First-principles data

| crystal | symmetry | case | method | volume [Å³/atom] | expt. |
|---|---|---|---|---|---|
| ordered Ge$_{0.75}$Si$_{0.25}$O$_{2}$ | C2/m, No. 12 | - | PBEsol | 9.0 | - |
| FeNi$_{3}$B$_{3}$ | Cc, No. 9 | (001) in-plane biaxial strain of -1.6% | PBE | 8.4 | - |
| w-boron nitride | P6$_{3}$mc, No. 186 | under uniaxial strain of +1.5% in the [0001] direction | PBEsol+D3(BJ) | 5.9 | unstrained BN (F-43m): volume = 5.91 Å³/atom (diffraction) |
| B2 YRh | Pm-3m, No. 221 | - | LDA | 18.8 | volume = 19.77 Å³/atom (diffraction) |
| Tl$_{2}$Te$_{5}$ | I4/m, No. 87 | - | RPBE | 43.7 | - |
| Y$_{2}$CoGa$_{8}$ | P4/mmm, No. 123 | under uniaxial strain of +2% in the [001] direction | PBE | 18.5 | - |
| CuCo$_{7}$ | P4/mmm, No. 123 | (001) in-plane biaxial strain of -1% | MEAM (force field) | 11.1 | - |
| LaMnCu5 | Pnma | - | PBE | 15.8 | - |